DFT results

Within PET-MAD-S 1.6+D3(BJ) (machine-learned potential), the (10-10) face of wurtzite ZnS (space group P6₃mc, No. 186) (9.8 Å slab) is found to have a γ_surf of 0.66 J/m2.

Within GGA-PBEsol, the (110) face of AlSb (space group F-43m, No. 216) (13.1 Å slab) is found to have an ionization potential (IP) of 4.86 eV. When it is measured, the ionisation energy is 5.22 eV (single crystal, (110) face, 2e+17 carriers per cm³, 300 K, p-type, photoemission threshold).

Within GGA-PBE, the (100) surface of orthorhombic PdSe2 (space group Pbca) (12.6 Å film) is found to have a work function of 4.94 eV. As measured, PdSe2 (puckered pentagonal layered, Pbca) has a work function of 4.88 eV (film, 20 layers, Kelvin probe force microscopy).

Within HSE06@PBE, SiO2 (space group Ima2) is found to have a theoretical width of the largest electronic gap close to EF of 7.470 eV and a theoretical gap between the highest occupied and lowest unoccupied levels of 7.470 eV. Measurements on SiO2 (phase not stated) find a band gap of 9.0 eV (indirect).

Within MACE-MPA-0 (machine-learned potential), Sc₂InGaO₆ (space group R3, No. 146) is found to have a polycrystalline transverse sound velocity of 3.734 km/s and a ΘD (elastic) of 545.9 K.

A (100)-oriented slab of TiMoSi₂ (approximately 8 Å thick, indexed in the ordered unit cell, with Zr on the outermost Ti sites) was studied in PBE+rVV10L, where its mean density of states in a window of roughly ±0.2 eV centred on EF equals 0.628 states/eV per atom.

Within PBE+D3(BJ), the (11-20) surface of ZnHgTe2 (space group R3m) (6.8 Å film) is found to have an ionization potential (IP) of 5.09 eV.

Within GGA-PBE, a neutral Nb vacancy (site 2 of 4) in Nb4AsP3 (space group Cm) (24-atom cell, from the pure elements) is found to have an E_form of 4.23 eV.

Antimony substituting for sulfur (site 1 of 2) in Hg₂SSe (space group P3m1, No. 156) (substitution level 1/8) was studied in r²SCAN, where its substitution energy E_sub equals 1.36 eV.

The (11-20) surface of ScGaN2 (space group P3m1) (8.5 Å film) was studied in GGA-PBE, where its γ_surf equals 1.29 J/m2.

Within MACE-MPA-0 (machine-learned potential), Mg₆S₂Se₃Te (space group Pm, No. 6) is found to have a mean atomic volume of 27.0 Å³/atom.

The (100) face of Mg₅SSe₃Te (space group Imm2, No. 44) (4.3 Å slab) was studied in TPSS, where its theoretical smallest valence-to-conduction band gap at the same k-point equals 2.767 eV.

Within DFT-LDA, ScSi₂TaO₈ (space group I-4m2, No. 119) is found to have a formation energy from the elements of -3.47 eV per atom.

Hg substituting for Ga in Cu2InGaSe4 (space group I-4) (1 in 4) was studied in PBE+D3(BJ) (remark: doubtful: it includes the strain energy of another functional's geometry), where its substitution energy E_sub equals 1.23 eV.

Au4NI (space group I-4m2) was studied in PET-MAD-S 1.6 (machine-learned potential), where its mean atomic volume equals 20.0 Å³/atom.

A sheet of TaSSe (space group P63mc) (1 layer) was studied in PBE+D3(BJ) (remark: doubtful), where its work function equals 5.69 eV.